DFT (r2SCAN) predicts that orthorhombic NbSn2ScO6 [No. 38] (remark: doubtful) has a conduction-band effective mass of 1.01 m_e.
DFT-PBEsol predicts that hexagonal NbTi2Ge3 [No. 187] has a theoretical density of 7.016 g/cm3, an average nearest-neighbor distance ⟨dNN⟩ of 2.707 angstrom, a cell parameter a of 2.962 angstrom, a cell parameter along the c axis of 12.66 angstrom and an average Ge-site bond length (12 nearest neighbors) of 2.839 angstrom.
LAK predicts that monoclinic Tl2LaAcSe3S [No. 6] (remark: doubtful: it includes the strain energy of another functional's geometry) has an enthalpy of mixing ΔH_mix from the P2/m end members AcLaTl2Se4 and AcLaTl2S4 of 3.552 meV per atom.
DFT-PBEsol predicts that trigonal InAg2ScO4 [No. 164] has a static εr of 11.5.
TM predicts that TiPtAl2 [P4/mmm] (on the lattice of TiNiAl2) has a N(E) within ~0.2 eV of EF of 0.322 states/eV per atom and an average electron speed at the Fermi level of 4.189 10⁵ m/s.
DFT-PBEsol gives monoclinic ordered Y3GeTe0.5Se1.5 [No. 5] a N(E) within ~0.4 eV of EF of 0.312 states/eV per atom, a highest Γ-point phonon frequency of the simulation cell of 216.2 cm-1 and an enthalpy of mixing ΔH_mix from the Immm end members Y3GeTe2 and Y3GeSe2 of 10.91 meV per atom.
hybrid DFT (HSE06) gives triclinic AlGaCdSSe3 [No. 1] (+2% (001) biaxial strain, out-of-plane dimension fixed) a calculated lowest direct bandgap of 2.789 eV, a ΔE vs. the undeformed cell of 4.843 meV per atom and an average in-plane stress (tensile positive) of 1.464 GPa.
hybrid DFT (HSE06) gives NbCo4Al [F-43m] (-1.5% uniaxial strain along [001]) a N(E) within ~0.2 eV of EF of 0.549 states/eV per atom, a ΔE vs. the undeformed cell of 1.792 meV per atom and a σ_uniaxial (tensile > 0) of -3.411 GPa.
PBEsol+D3(BJ) gives CsKCaH4 [I4mm] a ΘD (elastic) of 267.7 K.
rev-vdW-DF2 gives orthorhombic HgZr2N [No. 63] a N(E) within ~0.2 eV of EF of 0.536 states/eV per atom.
When MnCoGe (hexagonal Ni2In-type, P63/mmc) is measured, the ordered moment is 2.4 μB (for Mn, NMR). hybrid DFT (HSE06) gives hexagonal MnCoGe [P63/mmc] (+3% uniaxial strain along [11-20]) a N(E) within ~0.2 eV of EF of 0.338 states/eV per atom, a spin polarisation near the Fermi level of -23.07 %, a maximum spin magnetic moment on a single atom of 3.988 μ_B, a ΔE vs. the undeformed cell of 7.385 meV per atom and a σ_uniaxial (tensile > 0) of 5.770 GPa.
DFT-PBEsol gives tetragonal AgSrO2 [No. 123] a bulk modulus K of 107 GPa.